Formula; Symmetry; System; expt.; Theory; Remark; Result
LiAg₇; #225; -; -; r²SCAN; -; bulk modulus B_0 92 GPa
L1₂-ordered Pt₃Ag; -; -; -; PBE+rVV10L; -; calculated VBM–CBM gap 0.0 eV
In₂Ga₂As₃F₃; #146; -; -; PET-MAD-S 1.6 (machine-learned potential); -; lowest optical-branch frequency at the BZ center (negative for an imaginary mode) 21.06 cm^-1
ZrSnS4; -; sheet; -; PBE; doubtful: the gap is so narrow that the bands may be inverted; electron band mass 0.38 m_0
Al₂TaNbO₈; #8; -; -; WC; -; electron band mass 1.43 m_0
CaCO₃; #62; (010)-plane biaxial strain: +1%; -; PBE; -; electron band mass 1.41 m_0
InBAs₂; #115; (001)-plane biaxial strain: +3%; -; PET-OMAD-S (machine-learned potential); -; volume 21 Å^3/atom
Ag₂InGaTe₄; #42; +1.2% uniaxial deformation along [010]; -; PET-OMAD-S (machine-learned potential); -; volume 32 Å^3/atom
HfZr₃O₈; #21; -; -; PBE; without LO-TO splitting; maximum zone-center phonon frequency (no LO-TO splitting) 766 cm^-1
ferroelectric LiNbO3; R3c; -; optical gap = 3.7 eV (298 K); HSE06@PBE; -; calculated VBM–CBM gap 5.5 eV
CoNiSi₂; #4; -3% uniaxial deformation along [100]; -; PBEsol; -; volume 11 Å^3/atom
cinnabar-type HgSe; -; -; HgSe (F-43m): volume = 28.15 Å³/atom (diffraction); SevenNet-l3i5+D3(BJ) (machine-learned potential); -; volume 26 Å^3/atom
TiNbWN3; P3m1; -; -; SevenNet-0 (machine-learned potential); -; lowest optical-branch frequency at the BZ center (negative for an imaginary mode) 85.29 cm^-1
WCrO₆; -; ultrathin sheet, at the lattice parameters of WMoO₆; -; r²SCAN+rVV10; doubtful; electron affinity χ 8.3 eV
Ge₅SiN₈; #216; under uniaxial strain of +4.5% in the [111] direction, other dimensions fixed; -; HSE06@PBE; -; calculated VBM–CBM gap 2.8 eV
Zn₃S₂Te; #119; (001)-plane biaxial strain: -4.5%; -; PBE; -; "lattice parameter a 3.855 Å; unit-cell edge length c 17.82 Å; ρ_calc 4.863 g/cm3; average nearest-neighbor distance ⟨d_NN⟩ 2.398 Å; shortest Zn nearest-neighbour distance 2.360 Å; longest center-to-vertex distance in the Zn coordination polyhedron 2.592 Å"
CoPtSi2; P21; -; -; r²SCAN; -; density of states N(E) averaged over approximately E_F ± 0.2 eV 0.372 states/eV per atom
TiMoN₂; #164; -; -; r²SCAN; -; "density of states N(E) averaged over approximately E_F ± 0.2 eV 0.297 states/eV per atom; average electron speed at the Fermi level 3.741 10⁵ m/s"
Ca₂Sb; #139; -; "a = 4.67 Å (X-ray diffraction); Ca2Sb (I4mm): density = 3.65 g/cm³ (single crystal)"; PBEsol; -; "lattice parameter a 4.708 Å; unit-cell edge length c 16.58 Å; ρ_calc 3.650 g/cm3; average nearest-neighbor distance ⟨d_NN⟩ 3.173 Å"
LaScTa₂O₈; #8; -2% uniaxial deformation along [100]; -; PBEsol; -; "strain energy 2.084 meV atom⁻¹; uniaxial stress (+ tensile, − compressive) -2.310 GPa"
TiO₂; #136; at the lattice parameters of GeO₂; unstrained TiO2 (rutile, P42/mnm): highest zone-centre phonon = 826 cm⁻¹ (single crystal, B2g mode); PBEsol; without LO-TO splitting; maximum zone-center phonon frequency (no LO-TO splitting) 914 cm^-1
Cs₄CdPb₃Br₁₂; #229; (001)-plane biaxial strain: +2.4%; -; PBEsol; -; electron band mass 0.29 m_0
AlIn₅P₆; #8; -; -; PBE; -; formation enthalpy -0.3 eV atom⁻¹
BiIn₃O₆; #146; -; -; PBE; without LO-TO splitting; maximum zone-center phonon frequency (no LO-TO splitting) 547 cm^-1